DFT results

| crystal | symmetry | case | method | remark | result | lab value |
|---|---|---|---|---|---|---|
| orthorhombic Mn<sub>3</sub>NP | Cmcm | - | HSE06 | - | magnetic moment per atom 2.6 μ_B/atom | - |
| trigonal GeSi<sub>3</sub>C<sub>3</sub>Sn | P3m1 | -3% uniaxial strain along [0001], other dimensions held | r²SCAN | - | N(E) within ~0.4 eV of E<sub>F</sub> 0.100 states/eV per atom; applied uniaxial stress (σ > 0 for tension) -11.87 GPa | - |
| rhombohedral Fe<sub>2</sub>Sb<sub>3</sub> | R-3c | - | PBEsol | - | lattice constant a 6.366 angstrom; lattice constant c 16.03 angstrom; density ρ 8.448 g/cm³; mean NN distance 2.500 angstrom | - |
| cubic Ti<sub>7</sub>AlN<sub>2</sub> | Fm-3m | - | HSE06 | - | N(E) within ~0.2 eV of E<sub>F</sub> 0.854 states/eV per atom; shear modulus (VRH average) 46.69 GPa; Young's modulus (Voigt–Reuss–Hill average) 129.0 GPa; second-order elastic constant C<sub>11</sub> 246.0 GPa; second-order elastic constant C<sub>12</sub> 147.9 GPa; second-order elastic constant C<sub>44</sub> 45.17 GPa | - |
| monoclinic Fe<sub>2</sub>PdPtTe<sub>8</sub> | C2/m | -1% biaxial strain in the (001) plane | PBEsol | - | N(E) within ~0.4 eV of E<sub>F</sub> 0.715 states/eV per atom; spin polarization near the Fermi level -38.39 %; maximum local spin moment 0.962 μB; E<sub>strained</sub> − E<sub>unstrained</sub> 1.591 meV per atom; half-trace of the in-plane stress tensor (compression negative) -0.951 GPa | - |
| SrCaAg2O4 | C2/c | - | SevenNet-0+D3(BJ) (machine-learned potential) | - | speed of sound (shear waves, polycrystal) 2.442 km s⁻¹; Debye temperature (elastic) 335.6 K | - |
| tetragonal LaBiS | P4/nmm | -2.4% biaxial strain in the (001) plane, other dimensions held | HSE06 | doubtful: the k-mesh, or the interpolation on it, may be too coarse | N(E) within ~0.2 eV of E<sub>F</sub> 0.082 states/eV per atom | - |
| hexagonal Pd<sub>2</sub>Se | P6<sub>3</sub>/mmc | on the lattice of Pd2Te | r²SCAN | - | N(E) within ~0.2 eV of E<sub>F</sub> 0.693 states/eV per atom | - |
| monoclinic gallium(II) bromide | C2/m | at 3 GPa | LAK | - | strong-absorption onset (α = 10 μm⁻¹) 3.693 eV; optical reflectivity at a wavelength of 589 nm 14.20 %; n(589 nm) 2.209; optical extinction coefficient at a wavelength of 589 nm 0.000; n(193 nm) 2.146; optical extinction coefficient at a wavelength of 193 nm 0.993 | - |
| tetragonal YbCo<sub>2</sub>Ga<sub>2</sub> | I4/mmm | -1% biaxial strain in the (001) plane | r²SCAN | - | density ρ 9.082 g/cm³; mean NN distance 2.472 angstrom; minimum distance from Co to its nearest neighbors 2.316 angstrom; maximum first-shell Co–neighbour separation r<sub>max</sub> 2.316 angstrom | - |
| BeK2F4 | I-42m | - | SCAN | - | hole effective mass (harmonic mean over directions) 7.088 m_0 | - |
| epsilon-indium monoselenide | - | +3.6% uniaxial strain along [11-20] | GW (G0W0@HSE06) | - | calculated minimum direct band gap 1.260 eV | unstrained InSe (P-6m2): band gap 1.31 eV (4 K, near-band-edge photoluminescence peak) |
| hexagonal molybdic oxide | P6<sub>3</sub> | - | rSCAN | - | electron effective mass 1.12 m_0 | - |
| MgSnSe2 | P4/mmm | - | r²SCAN | - | calculated band gap 0.0 eV | - |
| trigonal In<sub>2</sub>Al<sub>4</sub>As<sub>5</sub>Sb | P3m1 | +1% biaxial strain in the (0001) plane | TASK | - | calculated minimum direct band gap 1.681 eV | - |
| monoclinic TaVSi<sub>6</sub>C<sub>8</sub> | Pm | +1.5% uniaxial strain along [100] | PBEsol | - | volume per atom 11 A^3/atom | - |
| triclinic Os<sub>9</sub>O<sub>10</sub> | P-1 | - | HSE06 | - | N(E) within ~0.4 eV of E<sub>F</sub> 0.384 states/eV per atom | - |
| tetragonal Hf<sub>4</sub>MoWPb<sub>2</sub> | P4/mmm | - | PBEsol | - | calculated band gap 0.0 eV | - |
| hexagonal ZrCo<sub>5</sub> | P6/mmm | - | HSEsol | doubtful | volume per atom 13 A^3/atom | - |
| trigonal Cd<sub>2</sub>Mg<sub>6</sub>S<sub>5</sub>Te<sub>3</sub> | P3m1 | -1% biaxial strain in the (0001) plane | r²SCAN | - | electron effective mass 0.29 m_0 | - |
| hexagonal ferrous sulfide | P6<sub>3</sub>/mmc | - | SevenNet-0 (machine-learned potential) | - | E<sub>form</sub> -0.3 eV/atom | FeS (iron-rich pyrrhotite): formation enthalpy -23.9 kcal/mol, or -0.518 eV/atom (298 K) |
| trigonal Li<sub>2</sub>Ta<sub>2</sub>SeO<sub>3</sub> | P3m1 | - | HSE06 | - | volume per atom 11 A^3/atom | - |
| monoclinic YScN<sub>2</sub> | C2/m | - | WC | doubtful: it includes the strain energy of another functional's geometry | E<sub>form</sub> -2.2 eV/atom | - |
| hexagonal lutetium trifluoride | P6<sub>3</sub>/m | - | PBEsol+U | - | bulk modulus B 82 GPa | - |
| tetragonal Co<sub>3</sub>Ga<sub>2</sub> | P4/mmm | - | PBEsol | - | volume per atom 11 A^3/atom | - |
| orthorhombic Cd<sub>3</sub>Hg<sub>2</sub>S<sub>4</sub>Te | Imm2 | - | HSE06 | - | volume per atom 27 A^3/atom | - |
| orthorhombic zirconium oxide | Pnma | - | HSE06@PBE | - | calculated band gap 6.2 eV | ZrO2 (P21/c): band gap 5.5 eV |
| tetragonal Ti<sub>3</sub>Co<sub>5</sub>Al<sub>2</sub> | P4/mmm | +2.4% biaxial strain in the (001) plane | PBEsol+DMFT | - | max. long-lived d moment (PM state) 0.397 μB; largest instantaneous d-shell magnetic moment 1.604 μB; quasiparticle mass enhancement factor m*/m<sub>b</sub> 1.485 | - |
| MnInF6 | R-3m | - | optPBE-vdW | - | volume per atom 12 A^3/atom | - |
| hexagonal La<sub>2</sub>PtAs<sub>2</sub> | P6<sub>3</sub>/mmc | -1.5% biaxial strain in the (0001) plane | PBEsol | - | N(E) within ~0.2 eV of E<sub>F</sub> 0.283 states/eV per atom; E<sub>strained</sub> − E<sub>unstrained</sub> 6.987 meV per atom; half-trace of the in-plane stress tensor (compression negative) -2.635 GPa | - |
| CrCo | P-6m2 | - | LDA | - | N(E) within ~0.2 eV of E<sub>F</sub> 1.181 states/eV per atom; mean Fermi velocity ⟨v<sub>F</sub>⟩ 3.162 10⁵ m/s; total-energy difference E − E_P4/mmm 72.86 meV per atom | - |
| Ti2Co2Al | Immm | - | HSE06 | - | frequency of the lowest Γ-point optical mode (negative values denote imaginary frequencies) 85.83 cm⁻¹ | - |